Simulation summary

Cs2CaMgF6 (R-3m, No. 166) | r²SCAN0 | magnetic moment: 0.00 μ_B/atom
Ca2YH7 (Imm2) | r²SCAN | E_f: -0.64 eV/atom
Gd3AlO6 (Cmc21) | GGA-PBE | atomic volume: 13.9 Å3/atom
Zr2Pt5In4 (P3m1), no spin | r²SCAN | crystal density: 12.71 g/cc | cohesive energy (E_coh): 5.28 eV/atom | DOS at the Fermi level: 0.383 per eV per atom
LiAlSi2O6 (I-42d, No. 122) | HSE | calculated Eg^dir: 7.52 eV
Rb2AgF4 (I4/mmm, No. 139) | r²SCAN | E_f: -2.29 eV/atom
yellow-phase RbPbI3 | HSE | calculated Eg^dir: 3.19 eV
C6Cl2F4 (C2/m, No. 12) | r²SCAN+rVV10 | calculated band gap: 3.78 eV
AgBiTe2 (P3m1, No. 156) | GGA-PBEsol | atomic volume: 30.6 Å3/atom; vs lab value: AgBiTe2 (P-3m1): volume 29.89 Å³/atom (diffraction)
LiAsF4 (C2, No. 5) | r²SCAN | atomic volume: 15.6 Å3/atom
MnRhGe (Pnma) | r²SCAN | degree of spin polarisation of a current flowing in the best direction: 0.0 % | largest altermagnetic band splitting: 0.00 eV | mean altermagnetic spin-splitting energy ⟨ΔE⟩: 0.000 eV | E(lowest non-altermagnetic order) − E(lowest altermagnetic order): -65.3 meV per magnetic atom
Co3FeSe8 (R-3) | r²SCAN+rVV10 | magnetic moment: 0.25 μ_B/atom
CuFeI4 (I-42m, No. 121) | r²SCAN+rVV10 | crystal density: 5.06 g/cc | E_compound − E_competing phases: 24 meV per atom | cohesive energy (E_coh): 2.77 eV/atom
Rb3As7 (P21, No. 4) | r²SCAN+rVV10 | calculated band gap: 1.58 eV
Hg2FeF5 (I-4, No. 82) | r²SCAN | E_f: -1.80 eV/atom
AuScO2 (R-3m, No. 166) | GGA-PBEsol | crystal density: 8.40 g/cc